Simulation summary

* Mo₄Ti [R3̄m]: PET-OMat-S (machine-learned potential) volume per atom 15.7 A^3/atom
* AgPd₃ [I4/mmm]: PET-OMAD-S (machine-learned potential) volume per atom 15.0 A^3/atom
* ReO3-type titanium trifluoride: MS1 volume per atom 15.3 A^3/atom; vs experiment: TiF3 (R-3c): volume = 14.53 Å³/atom (diffraction)
* Sr2InO4 [I4/mmm]: AM05 volume per atom 15.4 A^3/atom
* Hf2ZrTiN4 [P-6m2]: r2SCAN volume per atom 11.2 A^3/atom
* Ga₂MgSe₂Te₂ [C2]: PBEsol volume per atom 28.2 A^3/atom
* BeGeAs₂ [I4̄2d]: PBEsol volume per atom 19.6 A^3/atom
* VNbTa₂N₄ [P4mm]: r2SCAN (remark: not the ground state; doubtful) volume per atom 10.3 A^3/atom
* Al₂CoY [Cmcm]: HSE12s volume per atom 17.4 A^3/atom
* ordered PtAl₀.₂₅Ga₀.₇₅Ge [P4̄3m]: r2SCAN volume per atom 17.6 A^3/atom
* InCuSSe [Cc]: PET-OMAD-S (machine-learned potential) volume per atom 22.3 A^3/atom
* 1T-titanium disulfide [P3̄m1], under uniaxial strain of +1% in the [112̄0] direction: r2SCAN+rVV10 volume per atom 19.3 A^3/atom; vs experiment: unstrained TiS2 (P-3m1): volume = 18.96 Å³/atom (diffraction)
* Heusler InCu₂Y [Fm3̄m]: MS-PBEl volume per atom 18.0 A^3/atom; vs experiment: volume = 17.98 Å³/atom (diffraction)
* B₃NP₂ [Imm2], under uniaxial strain of +3% in the [010] direction: PET-MAD-S 1.6 (machine-learned potential) volume per atom 9.9 A^3/atom
* BaAgC2 [P4/mmm]: r2SCAN volume per atom 19.3 A^3/atom
* InSc₂N₃ [I4/mmm]: PET-MAD-S 1.6 (machine-learned potential) volume per atom 11.8 A^3/atom
* ordered InP₀.₅Sb₀.₅ [Pmn2₁]: vdW-DF3-opt2 volume per atom 30.4 A^3/atom
* Ti₂CSi [P6₃/mmc], biaxial ε∥ = +1%, (0001) plane: PBEsol volume per atom 12.8 A^3/atom
* PdTa [P4/nmm], under uniaxial strain of -1.6% in the [100] direction: PBEsol volume per atom 16.1 A^3/atom
* RuTi₂Hf [P4/mmm]: r2SCAN+rVV10 volume per atom 16.8 A^3/atom
* AlGaNbTi [Pmmm], biaxial ε∥ = +2%, (100) plane: r2SCAN volume per atom 16.2 A^3/atom
* V6NbMo [Amm2]: PBEsol volume per atom 13.8 A^3/atom
* ordered BaSe₀.₂₅Te₀.₇₅ [Pmmm]: LDA volume per atom 39.1 A^3/atom
* SnCuPdAu [I4̄m2]: r2SCAN+SOC volume per atom 16.2 A^3/atom
* AlBN2 [Pmn21]: MS-B86bl volume per atom 8.1 A^3/atom
* MgSiO₃ (magnesium metasilicate) [R3c], at a pressure of 1.5 GPa: r2SCAN volume per atom 8.3 A^3/atom; vs experiment: MgSiO3 (Pbca) at ambient pressure: volume = 10.41 Å³/atom (diffraction)
* Rb2CaCd2O4 [C2/m]: r2SCAN volume per atom 18.8 A^3/atom
* Pd (palladium): optB86b-vdW volume per atom 14.9 A^3/atom; vs experiment: volume = 14.71 Å³/atom (diffraction)
* ZnSbAs [P3m1]: HSE06 volume per atom 21.8 A^3/atom
* SnAg₂Cu [I4/mmm]: HSE06 volume per atom 17.6 A^3/atom
* ZrAl3-type InPd₃, biaxial ε∥ = +1%, (100) plane: HSE06 volume per atom 16.1 A^3/atom
* AlZrHf₂C₄ [Pmmm]: vdW-DF2 volume per atom 12.8 A^3/atom